Computed values

delta′-NbN (starting from the NiAs-type structure) was studied in PET-OMat-S (machine-learned potential), where its E$_{f}$ equals -0.9 eV atom⁻¹. As measured, NbN (phase not stated) has a formation enthalpy of -59 kcal/mol (298 K). Within DFT-LDA, ordered Ge$_{0.5}$Sn$_{0.5}$O$_{2}$ in Cmmm, No. 65 (uniaxial strain ε = -3% along [010]) is found to have a lowest zone-center optical phonon frequency (negative if imaginary) of 112.3 1/cm. YNbSi$_{2}$ in Pmn2$_{1}$, No. 31 was studied in DFT (PBE), where its E$_{f}$ equals -0.7 eV atom⁻¹. IrNiSi$_{4}$ in R$\bar{3}$m, No. 166 was studied in r2SCAN+rVV10, where its E$_{f}$ equals -0.4 eV atom⁻¹. Within PBE+U, CrAl$_{3}$O$_{6}$ in R3, No. 146 (P = 6 GPa) is found to have a largest local spin magnetic moment μ$_{spin}$ of 2.827 μB. Within r2SCAN meta-GGA, löllingite-type RuAs$_{2}$ (uniaxial strain ε = +1.5% along [010]) is found to have a cell volume per atom of 17 Å^3/atom. Experimentally, unstrained RuAs2 (Pnnm) has a volume of 16.61 Å³/atom (diffraction). Fe$_{3}$Si in Pm$\bar{3}$m, No. 221 was studied in DFT (PBE), where its cell volume per atom equals 12 Å^3/atom. Experiment gives Fe3Si (Fm-3m) a volume of 11.34 Å³/atom (diffraction). Within DFT (PBEsol), a sheet of PbTl2GeTe2 (remark: doubtful) is found to have a WF of 5.2 eV. AlInGa2S6 in R3, #146 ([0001], [1-100] shear strain component = +1.8%) was studied in DFT (PBEsol), where its CBM effective mass equals 0.11 m₀. Within DFT (PBEsol), TiSi in Cmmm, No. 65 (uniaxial strain ε = +1% along [100]) is found to have a calculated band gap of 0.0 eV. Experiment gives unstrained TiSi (Pnma) a band gap of 0 eV (metallic, no gap). Within HSE06 hybrid DFT, SnSF$_{2}$ in P4/mmm, No. 123 is found to have a calculated band gap of 0.0 eV. CdMgSSe in P3m1, No. 156 ((11$\bar{2}$0) in-plane biaxial strain of +1%) was studied in B3LYP, where its calculated smallest valence-to-conduction band gap at the same k-point equals 2.501 eV. Within PBE+D3(BJ), NaGaSeTe in P-6m2 is found to have an E$_{f}$ of -0.2 eV atom⁻¹. Sr$_{2}$ZrRuO$_{6}$ in P4/mmm, No. 123 was studied in DFT (PBEsol), where its cell volume per atom equals 13 Å^3/atom. fcc Co was studied in DFT (PBEsol), where its cell volume per atom equals 10 Å^3/atom. In the lab, it shows a volume of 11.13 Å³/atom (291 K, diffraction). cubic ScB$_{12}$ ((110) in-plane biaxial strain of -0.75%) was studied in DFT (PBEsol) (remark: doubtful), where its DOS within ~0.4 eV of E$_{F}$ equals 0.079 states/eV per atom.